Calculations on La2Cl3Br3 (P-6) with PET-MAD-S 1.6 (machine-learned potential) yield a formation energy per atom of -2.63 eV atom⁻¹. Calculations on β-GaS (P63/mmc) (+4.5% biaxial strain in the (0001) plane) with PBE+D3(BJ) yield an E_strain of 31.88 meV/atom and a mean in-plane stress σ∥ (positive = tensile) of 5.032 GPa. Calculations on CuAu-I-type MnPd with PBEsol (remark: not the ground state) yield a mean atomic volume of 14.4 A^3/atom. As measured, it has a volume of 14.84 Å³/atom (diffraction). With PBE, we obtain for ZnK4P2 (R-3m, No. 166) (+1.5% biaxial strain in the (0001) plane) a computed energy band gap of 1.00 eV. With PBEsol, we obtain for TiPt4Si3 (Pm, No. 6) (-2.4% biaxial strain in the (010) plane) a mean atomic volume of 15.2 A^3/atom. Calculations on an ultrathin sheet of Tl4O3 with LAK yield an ionization potential of 4.67 eV. Calculations on NbZr2CN2 (P3m1) with PET-OMat-S (machine-learned potential) yield a bulk modulus K of 244 GPa. With r2SCAN+rVV10, we obtain for Pt2Co2SiSn3 (Pm) a computed energy band gap of 0.00 eV.